Calculated properties

[optB88-vdW] VRuCo2 (P4/mmm, #123): volume = 11.8 Å³/atom
[AM05] ZnRh2Ga (Fm-3m): volume = 13.2 Å³/atom
[DFT-PBEsol] Sr2AgAuO4 (C2/m, #12), +1% biaxial strain in the (100) plane: volume = 15.5 Å³/atom
[PET-MAD-S 1.6 (machine-learned potential)] Pb3Zn2STe4 (Cm, #8): volume = 35.4 Å³/atom
[PET-OMat-S (machine-learned potential)] rubidium hydrogen sulfide (RbHS) (P21/m, #11): volume = 27.7 Å³/atom
[DFT-PBEsol] WFe4 (I4/mmm, #139): volume = 11.9 Å³/atom
[DFT (LDA)] MgGa2Te4 (P-42m, #111): volume = 30.2 Å³/atom
[DFT-r2SCAN] CaZnAl4 (F-43m, #216): volume = 19.5 Å³/atom
[DFT-HSE06] ScSbSe (I4/mmm): volume = 22.9 Å³/atom
[PET-OMat-S (machine-learned potential)] La4O (Pm-3m, #221), -2.4% biaxial strain in the (110) plane: volume = 27.2 Å³/atom
[vdW-DF] CaHfTiPt2 (I-4m2): volume = 22.4 Å³/atom
[BEEF-vdW] ordered Hg0.5Zn0.5S (Cm, #8): volume = 23.8 Å³/atom
[Stillinger-Weber (force field)] Cd3Hg3Se5Te (P3m1, #156), -1% biaxial strain in the (10-10) plane: volume = 28.5 Å³/atom
[PET-OMAD-S (machine-learned potential)] V2NP (P63/mmc): volume = 10.6 Å³/atom
[DFT (LDA)] Mg4AuCu3 (P4/mmm, #123): volume = 15.1 Å³/atom
[MACE-MPA-0 (machine-learned potential)] cadmium metagermanate (CdGeO3) (R-3c, #167): volume = 10.8 Å³/atom; vs experiment: CdGeO3 (C2/c): volume 12.98 Å³/atom (diffraction)
[DFT-HSE06] CaPbC4N4S4 (C2, #5): volume = 18.7 Å³/atom
[PET-OMAD-S (machine-learned potential)] Be3Cd2Zn2Se7 (R3m, #160): volume = 21.5 Å³/atom
[MS0] IrNiCu (I4mm, #107), at 7.5 GPa: volume = 11.5 Å³/atom
[EAM (force field)] TaW5 (Cmmm, #65): volume = 16.1 Å³/atom
[r²SCAN+D4] K2CdThTe2S2 (P2/m, #10): volume = 31.8 Å³/atom
[DFT-HSE06] NbPt4 (I4/m, #87): volume = 15.5 Å³/atom
[HISS] Ba2Al3GaTe8 (P-42m, #111): volume = 35.4 Å³/atom
[optB88-vdW] ZrSe (P4/nmm): volume = 21.4 Å³/atom